Computed values

PW91 run on yttrium niobate (YNbO4) (space group P-4m2, no. 115) finished: theoretical band gap = 1.7 eV; vs experiment: YNbO4 (C2/c): optical gap = 4.4 eV (at an unstated temperature, from Tauc plots of transmittance, on a single crystal)
HSE06@PBE run on SnSi2O6 (space group C222), on the lattice of GeSi2O6 finished: theoretical band gap = 5.2 eV
HSE06@PBE run on NaLi7O4 (space group P-43m), +3% shear strain between [110] and [001] finished: theoretical band gap = 6.0 eV
HSE run on antiperovskite lithium oxychloride, +2.25% (111) biaxial strain, out-of-plane dimension fixed finished: theoretical band gap = 6.3 eV
LDA run on Al3O6Sc (space group P-3m1, no. 164), biaxially strained by -1% in the (0001) plane finished: theoretical band gap = 4.0 eV
r2SCAN+rVV10 run on PbSSeSn (space group Amm2, no. 38), +1.6% uniaxial deformation along [100] finished: theoretical band gap = 0.9 eV
HSE06@PBE run on alpha-bismuth selenide finished: theoretical band gap = 0.5 eV; vs experiment: band gap = 0.2 eV (trigonal layered, optical measurement)
HSE06@PBE run on B1 rubidium chloride finished: theoretical band gap = 6.2 eV; vs experiment: band gap = 8.2 eV (rocksalt, 80 K, direct, Γ15(3/2)-Γ1 interband threshold, optical absorption)